Q: What does DFT (r2SCAN) give for hexagonal tungstia (space group P6/mmm)?
A: The E_f is -2.27 eV atom⁻¹.
Experimentally, WO3 (P21/c) has a formation enthalpy of -201.45 kcal/mol (298 K, yellow form).

Q: What does DFT (r2SCAN) give for Ni3TeO6 (space group R3) (spins alternating (10-10) planes)?
A: The net spin moment is 0.00 μB per atom.

Task: estimate the optB86b-vdW result for KYF4 (space group R-3m) (remark: doubtful).
Answer: reciprocal of the direction-averaged inverse hole effective mass 4.342 m_e

Q: What does DFT (PBEsol) give for awaruite (Ni3Fe) (at 2.5 GPa)?
A: The atomic volume is 10.5 A^3/atom.
In experiments on Ni3Fe (Pm-3m) at ambient pressure, the volume is 11.14 Å³/atom (diffraction).